Q: What does r²SCAN give for LaYScAlO$_{6}$ (R3) (ε$_{biax}$ = +0.8% in the (10-10) plane)?
A: The theoretical E$_{gap}$ is 5.12 eV.

Task: estimate the PET-OMAD-S (machine-learned potential) result for zinc-blende Si$_{0.5}$Ge$_{0.5}$ (F-43m).
Answer: mean atomic volume 21.2 Å³ per atom

Task: estimate the WC result for Si$_{3}$CGe$_{2}$ (Cm) (ε$_{biax}$ = -1% in the (010) plane).
Answer: near-Fermi-level density of states (DOS, window half-width ≈ 0.4 eV) 0.139 states/eV per atom

Q: What does GGA-PBEsol give for Ba5Cl2Br8 (P4/n)?
A: The mean atomic volume is 33.8 Å³ per atom.

Task: estimate the GGA-PBE result for MgNiF$_{4}$ (Cmmm).
Answer: theoretical density 3.853 g cm⁻³, nearest-neighbor distance averaged over all atoms 2.017 Å, lattice parameter a 6.622 Å, b lattice parameter 6.672 Å, unit cell dimension c 3.102 Å and ⟨d$_{NN}$⟩ (Ni site, 6-fold coordination) 2.033 Å

Q: What does HSE06@PBE give for CdZnW2O8 (P2) (+1.6% uniaxial strain along [001])?
A: The theoretical E$_{gap}$ is 4.68 eV.

Q: What does r²SCAN give for RuPt (R-3m) (+1% biaxial strain in the (0001) plane)?
A: The lattice parameter a is 2.763 Å, the unit cell dimension c is 13.27 Å, the theoretical density is 16.82 g cm⁻³, the nearest-neighbor distance averaged over all atoms is 2.727 Å, the minimum distance from Pt to its nearest neighbors is 2.727 Å and the maximum first-shell bond length around platinum is 2.763 Å.

Q: What does GGA-PBEsol give for epsilon-Cu$_{3}$Sn (Pmmn) (-3% strain along [001], no Poisson relaxation)?
A: The nearest-neighbor distance averaged over all atoms is 2.584 Å, the minimum distance from Sn to its nearest neighbors is 2.667 Å and the maximum first-shell bond length around tin is 2.725 Å.

Task: estimate the GGA-PBE result for Cs$_{4}$RhCuC$_{4}$ (P-3m1).
Answer: mean atomic volume 29.3 Å³ per atom

Task: estimate the PBE+rVV10L result for rock-salt ScN (Fm-3m).
Answer: mean atomic volume 11.4 Å³ per atom
In the lab, it shows a volume of 11.46 Å³/atom (diffraction).

Task: estimate the LDA (VWN) result for monoclinic ZrO2 (P21/c) (at 7.5 GPa) (remark: doubtful: it includes the strain energy of another functional's geometry).
Answer: relative enthalpy ΔH vs. the P42/nmc polymorph 5.360 meV per atom

Task: estimate the PBE+D3(BJ) result for alpha-quartz SiO$_{2}$ (P3$_{1}$21).
Answer: theoretical E$_{gap}$ 5.82 eV
Experiment gives it a band gap of 8.9 eV (α-quartz).

Q: What does GGA-PBE give for a sheet of ordered Ti$_{0.5}$Hf$_{0.5}$SSe (remark: doubtful)?
A: The electron affinity is 5.59 eV.

Q: What does r²SCAN give for Zr3O (P6322) (+1.5% biaxial strain in the (10-10) plane, other dimensions held) (remark: doubtful: the average over energy may be far from the value at the Fermi level itself, and can even change the other way)?
A: The near-Fermi-level density of states (DOS, window half-width ≈ 0.2 eV) is 0.657 states/eV per atom.

Task: estimate the r²SCAN result for perovskite SrBiO$_{3}$ (ε$_{biax}$ = +3% in the (001) plane).
Answer: mean atomic volume 16.2 Å³ per atom
In experiments on unstrained SrBiO3 (P21/c), the volume is 15.38 Å³/atom (diffraction).

Task: estimate the GGA-PBEsol result for ordered Ga$_{0.75}$In$_{0.125}$Al$_{0.125}$N (P-42m) (ε$_{biax}$ = +1% in the (001) plane).
Answer: lattice parameter a 4.590 Å, unit cell dimension c 8.968 Å, theoretical density 5.909 g cm⁻³, nearest-neighbor distance averaged over all atoms 1.949 Å, minimum distance from N to its nearest neighbors 1.900 Å and maximum first-shell bond length around nitrogen 2.122 Å